Computed values

* MoWTi2S8 (Imm2): r2SCAN+D3(BJ) formation energy -1.20 eV per atom
* KTlCa2Br6 (R3), on the lattice of KTlPb2Br6: SCAN direction-averaged hole mass mh (harmonic mean) 3.426 m0
* Mg3Cd4S6Se (R3m): r²SCAN formation energy -1.14 eV per atom
* AlGa (Cmcm): DFT-LDA formation energy 0.12 eV per atom
* Li2HAsS4 (P1): GAM atomic volume 20.9 Å3/atom
* C4H8N10O8 (P-1), +1.6% (010) biaxial strain: r2SCAN+D3(BJ) atomic volume 9.6 Å3/atom; vs measured: unstrained C4H8N10O8 (P-1): volume = 9.79 Å³/atom (296 K, diffraction)
* CaZnAsI (R-3m): SOGGA (remark: doubtful) ⟨ε∞⟩ 8.034, direction-averaged n(0) 2.834
* ordered Cs0.5Rb0.5O (C2), C2-ordered, unlike-pair fraction 62%: SevenNet-l3i5 (machine-learned potential) compression modulus 24 GPa
* C2H6N10S2 (P-1): rMGGAC calculated minimum direct energy gap 2.676 eV
* thortveitite-type indium disilicate: r²SCAN atomic volume 12.0 Å3/atom; vs measured: volume = 11.89 Å³/atom (300 K, diffraction)
* Ca8Co (Fm-3m): DFT-LDA (remark: doubtful) electronic density of states near the Fermi level (within about 0.2 eV) 0.806 states/eV per atom
* CoRh2Ge (I4/mmm): PET-OMat-S (machine-learned potential) atomic volume 13.4 Å3/atom
* Zr10Cu4InGa (Cmmm), at 15 GPa: vdW-DF3-opt2 electronic density of states near the Fermi level (within about 0.4 eV) 0.764 states/eV per atom
* SrIn2O4 (strontium indate) (R-3m): HSE06+D3 atomic volume 15.7 Å3/atom; vs measured: SrIn2O4 (Pnma): volume = 13.10 Å³/atom (diffraction)
* Ga3InAsP3 (Amm2): GGA-PBEsol polycrystalline shear modulus in the Voigt-Reuss-Hill approximation 43.12 GPa, VRH Young's modulus 108.5 GPa, polycrystalline Poisson's ratio ν (Hill average) 0.258, hardness (Vickers, empirical estimate) 6.510 GPa, polycrystalline longitudinal sound velocity 5.339 km/s
* Sn2Ag2Au (Pmma): PET-OMat-S (machine-learned potential) atomic volume 22.4 Å3/atom
* Ga3Se2S (P3m1), -1.5% (0001) biaxial strain: PBEsol+D3(BJ) atomic volume 21.8 Å3/atom
* In2V3 (R-3m), at 2 GPa: WC calculated bandgap 0.00 eV
* MoReSe4, sheet: r²SCAN calculated bandgap 0.00 eV
* LTO NiLa2O4: SOGGA (remark: doubtful: it includes the strain energy of another functional's geometry) formation energy -2.64 eV per atom
* Sn2TiSSe5 (P3m1), at the lattice parameters of HfSn2SSe5: SCAN direction-averaged hole mass mh (harmonic mean) 0.922 m0
* Pt5Yb (Cm), -2% (001) biaxial strain: GGA-PBEsol (remark: doubtful) strain energy Es 15.30 meV atom⁻¹
* Sn3TiSe8, sheet: GGA-PBEsol nearest-neighbor distance averaged over all atoms 2.640 Å, thickness excluding van der Waals radii 3.211 Å, lattice constant a 3.705 Å, unit cell dimension b 13.11 Å, average Ti-site bond length (6 nearest neighbors) 2.576 Å
* LuInS3 (Cmc21): r2SCAN+D3(BJ) electron band mass 0.42 m0